Simulation summary

According to DFT-PBE, the (11-20) surface of Cs6O2ICl in P-6m2 (12.2 Å film) has an ionization potential (IP) of 2.23 eV. At the HSE06@PBE level, the (11-20) surface of CsLuS2 in R-3m (8.1 Å film) shows an ionization potential (IP) of 4.93 eV. According to DFT-PBE, a 2D slab of SnHfO3 in R-3 (1-layer) has an ionization potential (IP) of 5.47 eV. At the DFT (LDA) level, the (110) zinc-blende cuprous chloride surface in F-43m (film 7.5 angstroms in thickness) shows an ionization potential (IP) of 5.54 eV. According to DFT-PBE, the (100) surface of Zn2CdS3 in Cmc21 (11.9 Å film) has an ionization potential (IP) of 6.24 eV. At the PBE0@PBE level, a 2D slab of CdZnCl2Br2 in Cm (2 layers thick) shows an ionization potential (IP) of 8.42 eV. According to PBE0@PBE, a 2D slab of SnPtS2Se2 in P2/m (1-layer) has an ionization potential (IP) of 6.94 eV. At the DFT-PBEsol level, the (11-20) SrCdF4 surface in R-3m (film 4.0 angstroms in thickness) shows an ionization potential (IP) of 7.11 eV. According to PBE+D3, the (11-20) InGaSb2 surface in P3m1 (film 9.1 angstroms in thickness) has an ionization potential (IP) of 4.74 eV. At the HSE06@PBE level, the (110) sphalerite-type cadmium telluride surface (film 9.2 angstroms in thickness) shows an ionization potential (IP) of 5.67 eV. As measured, it has an ionisation energy of 5.8 eV ((110) face). At the WC level, a 2D slab of 3R-molybdenum diselenide in R3m (2 layers thick) (remark: doubtful) shows an ionization potential (IP) of 5.00 eV. At the DFT-PBE level, the (100) SnGe4Si surface in Imm2 (8.2 Å thick hydrogen-passivated film) shows an ionization potential (IP) of 4.45 eV. At the LAK level, the (11-20) surface of B2NP in R3m (7.3 Å film) shows an ionization potential (IP) of 5.25 eV. According to PBE+D3, the (010) chalcostibite copper antimony disulfide surface (film 7.7 angstroms in thickness) has an ionization potential (IP) of 5.08 eV. In the lab, CuSbS2 (Pnma) shows an ionisation energy of 4.98 eV (surface cleaned in vacuo, no thermal treatment, Sb- and S-rich surface, XPS). According to DFT-PBEsol, the (110) rock-salt tin monoselenide surface in Fm-3m (film 8.4 angstroms in thickness) has an ionization potential (IP) of 4.56 eV. In experiments on SnSe (orthorhombic (GeS-type, Pnma)), the ionisation energy is 4.92 eV ((100) face, XPS secondary cut-off). According to PBE+rVV10L, a 2D slab of As2Se3 (arsenic selenide) in C2/m (1-layer) has an ionization potential (IP) of 5.16 eV. According to DFT-PBEsol, the (010) titania-II surface in Pbcn (film 8.4 angstroms in thickness) has an ionization potential (IP) of 7.15 eV. Experimentally, TiO2 (phase not stated) has an ionisation energy of 7.3 eV. According to PBE+D3, the (10-10) surface of MgTe in P63mc (11.8 Å film) has an ionization potential (IP) of 5.75 eV. According to r²SCAN+D3(BJ), a 2D slab of orthorhombic arsenic (5 layers thick) has an ionization potential (IP) of 4.47 eV. According to DFT-r2SCAN, the (11-20) surface of AlGa2As3 in P3m1 (8.0 Å film) has an ionization potential (IP) of 5.37 eV. According to DFT-PBE, the (110) thortveitite-type scandium disilicate surface (film 10.2 angstroms in thickness) has an ionization potential (IP) of 7.23 eV. At the r²SCAN+D3(BJ) level, a 2D slab of TiPtSe2Te2 in Cm (3 layers thick) (remark: doubtful) shows an ionization potential (IP) of 4.80 eV. According to DFT-PBE, the (11-20) Al2AsSb surface in R3m (film 4.2 angstroms in thickness) has an ionization potential (IP) of 5.37 eV. At the PBE0@PBE level, the (100) MgZn4S5 surface in I-4 (film 8.6 angstroms in thickness) shows an ionization potential (IP) of 7.18 eV. According to DFT-PBE, the (11-20) surface of In3PAsSb in P3m1 (4.4 Å film) has an ionization potential (IP) of 5.09 eV. According to DFT-r2SCAN, the (001) Li2HOI surface in Pnma (film 6.6 angstroms in thickness) has an ionization potential (IP) of 6.28 eV. At the HSE06@PBE level, a sheet of BiSbTe3 in P21/m (2 layers) shows an ionization potential (IP) of 4.87 eV. At the DFT-PBEsol level, the (010) Sb2SSeTe surface in P2_1/m (film 4.1 angstroms in thickness) shows an ionization potential (IP) of 5.27 eV. At the DFT-PBEsol level, the (010) SnSiO4 surface in Cmmm (film 6.4 angstroms in thickness) shows an ionization potential (IP) of 7.57 eV. At the DFT-PBEsol level, the (100) surface of HgZn2Se3 in Imm2 (8.2 Å film) shows an ionization potential (IP) of 5.59 eV. According to HSE06+D3(BJ), the (100) surface of Al5PAs4 in Imm2 (4.0 Å film) has an ionization potential (IP) of 6.20 eV. At the HSE03 level, the (110) Ga2PSb surface in Pmn2_1 (film 10.7 angstroms in thickness) shows an ionization potential (IP) of 5.13 eV.